compound; space group; system; experimental value; theory; remark; result
orthorhombic Mg₄Sn₃ intermetallic; Immm; at 1 gigapascals; -; r2SCAN; doubtful: the k-mesh, or the interpolation on it, may be too coarse; "cell length a 3.250 Å; b-axis length 4.308 Å; lattice constant c 22.82 Å; shortest bond length from Mg to its first coordination sphere 3.062 Å; longest Mg bond length in the first coordination shell 3.315 Å"
TaNbCN; P21/m; -; -; MS-PBEl; doubtful: it includes the strain energy of another functional's geometry; ΔE relative to the C2/m configuration -1.954 meV atom⁻¹
tetragonal barium lanthanum carbide BaLaC; P4/nmm; same cell size and shape as BaLaO; -; r2SCAN; -; "avg. NN distance rNN 3.024 Å; mean distance d_avg of the 4 nearest atoms from the C site 2.436 Å"
Sb₂S₃; -; nanosheet, uniaxial strain εxx = -0.8%, x ∥ shortest lattice vector; -; PBEsol; -; "strain energy 0.338 meV atom⁻¹; uniaxial stress (tension positive) -0.339 N/m"
tetragonal FeCo₂Ga intermetallic; P4/mmm; -; FeCo2Ga (Fm-3m): formation enthalpy = -103 kJ/mol (give or take 0.027, at 298 K, by direct synthesis calorimetry); RPA@PBEsol; doubtful: it includes the strain energy of another functional's geometry; formation energy per atom -0.20 eV per atom
hexagonal zirconium hafnium chromium carbide ZrHfCrC; P6̄m2; -; -; SevenNet-l3i5 (machine-learned potential); -; formation energy per atom -0.17 eV per atom
tetragonal CTe₂; P4₂/mnm; at 1 gigapascals; -; r2SCAN+D3(BJ)-ATM; -; average volume per atom 33.2 A^3/atom
tetragonal BaAgCuPb₂ intermetallic; P4/nmm; -; -; PBEsol; -; softest optical mode frequency at q = 0 (negative if unstable) 10.82 cm^-1
orthorhombic PTeF₃; Pmn2₁; at 8 gigapascals; -; rev-vdW-DF2; -; electron effective mass m* 0.69 m_0
orthorhombic SiO₂; Pnma; -; SiO2 (P42/mnm): optical gap = 8.75 eV (single crystal, 290 K, optical absorption threshold); HSE06; -; calculated smallest valence-to-conduction band gap at the same k-point 8.072 eV
rhombohedral HgInPTe; R3m; -; -; r2SCAN; -; "C33 102.2 GPa; C44 16.46 GPa; Poisson's ratio (Voigt–Reuss–Hill average) 0.324; longitudinal acoustic velocity (polycrystalline average) 3.492 km s⁻¹; polycrystalline transverse sound velocity 1.783 km s⁻¹; elastic-constant Debye temperature TD 191.1 K"
ZrMnIr; Imma; +1.5% biaxial strain in the (001) plane; -; PBEsol; -; "longest Ir bond length in the first coordination shell 3.001 Å; out-of-plane strain normal to (001) -1.316 %"
Ru7Co; Fm-3m; -0.8% biaxial strain in the (001) plane; -; LDA; -; "DOS within ~0.2 eV of EF 1.012 states/eV per atom; strain energy 3.162 meV atom⁻¹; half-trace of the in-plane stress tensor (compression negative) -4.809 GPa"
LaSeCl; Pmmn; -; -; r2SCAN+D3(BJ); -; "density 4.787 g/cc; avg. NN distance rNN 2.953 Å; cell length a 4.723 Å; b-axis length 5.243 Å; lattice constant c 7.096 Å; mean distance d_avg of the 6 nearest atoms from the La site 2.969 Å"
orthorhombic magnesium mercury zinc telluride MgHgZn₃Te₅; Imm2; -; -; WC; -; electron effective mass m* 0.08 m_0
tetragonal AuAg₈ intermetallic; I4/mmm; biaxially strained by +0.5% in the (001) plane; -; EAM (force field); -; average volume per atom 17.0 A^3/atom
Ag3Sn; Fm-3m; on the lattice of Pd3Sn; -; SevenNet-l3i5 (machine-learned potential); -; "C11 184.0 GPa; C12 201.6 GPa; C44 59.17 GPa"
Ba2Nb5O9; P4/mmm; +2.25% biaxial strain in the (100) plane, other dimensions held; -; v2-sregTM; -; DOS within ~0.4 eV of EF 0.202 states/eV per atom
orthorhombic CuAgSb₂S₄; Pmn2₁; -; -; PBEsol; -; electron effective mass m* 0.56 m_0
Hf2TiRuO8; C2/m; -; -; r2SCAN; -; magnetization M 0.17 μB per atom
monoclinic BaTeP₂O₈; C2/m; -; -; HSE06; -; calculated smallest valence-to-conduction band gap at the same k-point 4.397 eV
orthorhombic Rh₂Co₃ intermetallic; Fmmm; at 5 gigapascals; -; PBEsol; -; "cell length a 2.637 Å; b-axis length 4.308 Å; lattice constant c 20.92 Å; density 10.69 g/cc; avg. NN distance rNN 2.412 Å; shortest bond length from Co to its first coordination sphere 2.351 Å"
rhombohedral gold tin antimonide Au₂SnSb₂; R3̄m; biaxially strained by +3% in the (0001) plane; -; r2SCAN; -; out-of-plane strain normal to (0001) -4.251 %
rhombohedral PtNi₂Pb₄ intermetallic; R3̄m; -; -; r2SCAN; -; DOS within ~0.2 eV of EF 0.451 states/eV per atom